According to GGA-PBEsol, TiNbRu₂ intermetallic (Fm-3m, No. 225) has an atomic volume of 14.8 Å³ per atom.
According to GGA-PBEsol, Th₂Au intermetallic (I4/mcm, No. 140) has an atomic volume of 26.8 Å³ per atom. In experiments on it, the volume is 27.79 Å³/atom (diffraction).
At the EAM (force field) level, L10 NiFe (P4/mmm) shows an atomic volume of 11.3 Å³ per atom. Experiment gives it a volume of 11.49 Å³/atom (diffraction).
At the GGA-PBE level, wurtzite indium(III) antimonide shows an atomic volume of 36.5 Å³ per atom. When InSb (F-43m) is measured, the volume is 34.12 Å³/atom (diffraction).
At the GGA-PBE level, the scandium indium aluminum nitride Sc₃InAlN₅ (Cm, No. 8) ((100)-plane biaxial strain: +1.2%) shows an atomic volume of 11.5 Å³ per atom.
According to LDA, RuCoSi4 (R-3m) has an atomic volume of 13.4 Å³ per atom.
According to PET-OMAD-S (machine-learned potential), wurtzite AlP (P63mc) (at 4 GPa) has an atomic volume of 19.6 Å³ per atom.
At the GFN1-xTB (tight binding) level, Ge₃Si₇ (Imm2, No. 44) shows an atomic volume of 22.6 Å³ per atom.
At the PET-OMAD-S (machine-learned potential) level, SrIn₂ intermetallic (P6₃/mmc, No. 194) (+2% axial strain in the [1-100] direction) shows an atomic volume of 28.9 Å³ per atom.
According to PBE+U, the potassium thallium chromium fluoride K₂TlCrF₆ (Fm-3m, No. 225) has an atomic volume of 19.0 Å³ per atom.
According to SevenNet-l3i5 (machine-learned potential), the indium gallium nitride InGaN₂ (P4/mmm, No. 123) (external pressure of 10 GPa) has an atomic volume of 11.1 Å³ per atom.
According to PET-MAD-S 1.6+D3(BJ) (machine-learned potential), WSSe (P-3m1) (-2% biaxial strain in the (0001) plane) has an atomic volume of 18.7 Å³ per atom.
At the revTPSS level, bcc tantalum metal shows an atomic volume of 17.8 Å³ per atom. Experiment gives Ta (Im-3m) a volume of 18.01 Å³/atom (diffraction).
At the GFN1-xTB (tight binding) level, Ga₇P₄As₃ (R3, No. 146) ((0001)-plane biaxial strain: -0.5%) shows an atomic volume of 22.9 Å³ per atom.
At the r²SCAN level, Sn₂Cd₂Se₃S (I4/mmm, No. 139) (external pressure of 1 GPa) shows an atomic volume of 24.0 Å³ per atom.
At the GGA-PBEsol level, the magnesium bismuth oxide MgBi₂O₅ (Cmcm, No. 63) (external pressure of 9 GPa) shows an atomic volume of 14.3 Å³ per atom.
According to r²SCAN, Hf₃PbC₂Ge₂ (Cmm2, No. 35) has an atomic volume of 21.8 Å³ per atom.
According to PET-OMat-S (machine-learned potential), the scandium indium aluminum nitride Sc₄In₂AlN₇ (R3m, No. 160) (-1.5% axial strain in the [0001] direction) has an atomic volume of 11.4 Å³ per atom.
According to PET-OMat-S (machine-learned potential), CuCs₂AsBr₆ (P4/mmm, No. 123) has an atomic volume of 32.3 Å³ per atom.
According to r²SCAN, GaIn₃AsSb₃ (Amm2, No. 38) has an atomic volume of 31.9 Å³ per atom.
At the PET-MAD-S 1.6 (machine-learned potential) level, the magnesium zinc oxide MgZn₄O₅ (Imm2, No. 44) (+1.2% axial strain in the [010] direction) shows an atomic volume of 11.8 Å³ per atom.
According to GGA-PBEsol, niobium phosphide (NbP) (I4₁md, No. 109) ((001)-plane biaxial strain: +1.5%) has an atomic volume of 15.8 Å³ per atom.
According to PBE+D3(BJ), PtHf₃S₃Se₅ (P3m1, No. 156) has an atomic volume of 22.5 Å³ per atom.
According to GFN1-xTB (tight binding), Ge₇Si₃ (R3m, No. 160) has an atomic volume of 23.6 Å³ per atom.